{"formula": "triclinic CaY₇SbSi₃O₂₀", "sg": "P1, triclinic", "xc": "r²SCAN", "atomic volume [Å³ per atom]": 13.7}
{"formula": "rhombohedral LiMgVO₄", "sg": "R3̄, rhombohedral", "xc": "r2SCAN+U", "atomic volume [Å³ per atom]": 13.0, "observed": "LiMgVO4 (Cmcm): volume = 10.80 Å³/atom (293 K, diffraction)"}
{"formula": "orthorhombic Sr₃NiCu₂", "sg": "Pnma, orthorhombic", "xc": "r²SCAN", "atomic volume [Å³ per atom]": 27.3}
{"formula": "orthorhombic Sn₂SiSe₄", "sg": "P2₁2₁2₁, orthorhombic", "xc": "r2SCAN+rVV10", "atomic volume [Å³ per atom]": 28.2}